Simulation summary

AuB (space group P-3m1, No. 164), lattice fixed to that of PtB by HSE06 → D(E) averaged from about 0.2 eV below to about 0.2 eV above EF 0.334 states/eV per atom, average electron speed at the Fermi level 8.349 10⁵ m/s
SrCa2As2 (space group P-3m1, No. 164) by DD-RSH-CAM → computed bandgap energy 2.4 eV
ScV2N2 (space group Immm) by HSE06 (remark: doubtful: it includes the strain energy of another functional's geometry) → enthalpy of formation -1.3 eV per atom
SrAg4Sb2 (space group R-3m), +3% uniaxial strain along [11-20], other dimensions held by HSE06 → computed bandgap energy 0.0 eV
ZnIn2Se4 (space group P-42m), -1% biaxial strain in the (001) plane by r2SCAN → computed direct band gap 1.413 eV [measured: unstrained ZnIn2Se4 (alloy, I-42m): smallest direct gap 1.82 eV]
LaRu2Al2B (space group P4/mmm, No. 123) by HISS → computed bandgap energy 0.0 eV
Ti2SnS5Te (space group P1, No. 1) by r2SCAN+D3(BJ) → average volume per atom 23 Å³/atom
Ga5P4As (space group R3m, No. 160) by AM05 → average volume per atom 21 Å³/atom
Rb2CdZrO4 (space group I-4, No. 82) by PBEsol → average volume per atom 20 Å³/atom
Ca2MgTe2S (space group Immm) by LDA → computed bandgap energy 1.9 eV
Mn5Hg3S8 (space group P3m1, No. 156) by r2SCAN (remark: not the ground state) → crystal density 4.965 g cm⁻³, nearest-neighbor distance averaged over all atoms 2.463 Å, unit-cell parameter a 4.075 Å, cell length c 26.35 Å, average of the 4 shortest interatomic distances from the Mn site 2.453 Å
Na2LiOCl (space group P4/mmm, No. 123) by PBEsol → enthalpy of formation -1.6 eV per atom
HfMo4 (space group R-3m) by r2SCAN (remark: without LO-TO splitting) → ω_max(Γ) 238 1/cm
ZnCrF6 (space group R-3), +2.4% uniaxial strain along [0001], other dimensions held by MACE-MPA-0 (machine-learned potential) (remark: without LO-TO splitting) → ω_max(Γ) 559 1/cm
Al4TeS3 (space group Cm) by PET-MAD-S 1.6+D3(BJ) (machine-learned potential) → B0 33 GPa
TaNb2N3 (space group Imm2) by HSE06 → computed direct band gap 1.217 eV